First-principles data

Task: estimate the HSE result for orthorhombic VRh [Cmmm] (+3% biaxial strain in the (100) plane).
Answer: cell volume per atom 13.8 Å3/atom
Experiment gives unstrained VRh (P4/mmm) a volume of 13.58 Å³/atom (diffraction).

Task: estimate the N12 result for monoclinic Ba3SrAg4Se6 [Cm].
Answer: cell volume per atom 27.1 Å3/atom

Q: What does HSE12 give for LaYGaZn [F-43m]?
A: The cell volume per atom is 25.0 Å3/atom.

Task: estimate the GGA-PBEsol result for Pt5CdP [P4/mmm].
Answer: cell volume per atom 15.4 Å3/atom

Task: estimate the HSE06+D3(BJ) result for hexagonal YHCl2 [P6_3/mmc].
Answer: cell volume per atom 18.8 Å3/atom

Q: What does GGA-PBEsol give for tetragonal ScInGa2N4 [I-4]?
A: The cell volume per atom is 13.0 Å3/atom.

Task: estimate the MACE-MPA-0 (machine-learned potential) result for cubic In4Co4BiSb3 [P-43m].
Answer: cell volume per atom 20.2 Å3/atom

Task: estimate the r²SCAN result for orthorhombic tantalum carbide [Cmcm].
Answer: cell volume per atom 12.3 Å3/atom
Experiment gives TaC (Fm-3m) a volume of 11.04 Å³/atom (diffraction).

Q: What does r²SCAN give for Pd4CuGaAs [P4/mmm]?
A: The cell volume per atom is 15.0 Å3/atom.

Q: What does HSEsol give for ZnPdCuSn [I-4m2]?
A: The cell volume per atom is 15.1 Å3/atom.

Q: What does r2SCAN+SOC give for GeSb2Se2Te2 [R-3m] (+2% biaxial strain in the (10-10) plane)?
A: The cell volume per atom is 28.0 Å3/atom.

Task: estimate the GGA-PBEsol result for Nb10PbSi [C2/m].
Answer: cell volume per atom 17.6 Å3/atom

Q: What does GFN1-xTB (tight binding) give for rhombohedral In2Al2P3As [R3m] (+1% uniaxial strain along [0001])?
A: The cell volume per atom is 23.8 Å3/atom.

Q: What does vdW-DF2 give for tetragonal SrCa2SnO [P4/mmm]?
A: The cell volume per atom is 25.4 Å3/atom.

Task: estimate the GGA-PBEsol result for cubic Zr6PdIn [Pm-3].
Answer: cell volume per atom 20.6 Å3/atom

Q: What does GGA-PBEsol give for monoclinic AlGeP [Cm]?
A: The cell volume per atom is 21.3 Å3/atom.

Task: estimate the GGA-PBEsol result for InAl3P4 [P-43m].
Answer: cell volume per atom 21.6 Å3/atom

Task: estimate the BEEF-vdW result for tetragonal TaNi6Tl [P4/mmm].
Answer: cell volume per atom 13.2 Å3/atom

Task: estimate the HSE result for tetragonal Ba3Ti2O7 [I4/mmm].
Answer: cell volume per atom 14.1 Å3/atom

Q: What does GGA-PBEsol give for rhombohedral InAl4P2Sb3 [R3m]?
A: The cell volume per atom is 26.4 Å3/atom.

Q: What does r²SCAN give for trigonal InAl2P3 [P3m1] (+0.5% biaxial strain in the (0001) plane)?
A: The cell volume per atom is 22.3 Å3/atom.

Q: What does PET-OMat-S (machine-learned potential) give for hexagonal cobalt digermanide [P-62m]?
A: The cell volume per atom is 14.5 Å3/atom.

Task: estimate the HSE result for cubic NbCo2Cu [Fm-3m] (+1.5% biaxial strain in the (001) plane).
Answer: cell volume per atom 12.2 Å3/atom

Task: estimate the r2SCAN+SOC result for tetragonal tantalum arsenide [I4_1md] (+1.5% uniaxial strain along [001]).
Answer: cell volume per atom 17.5 Å3/atom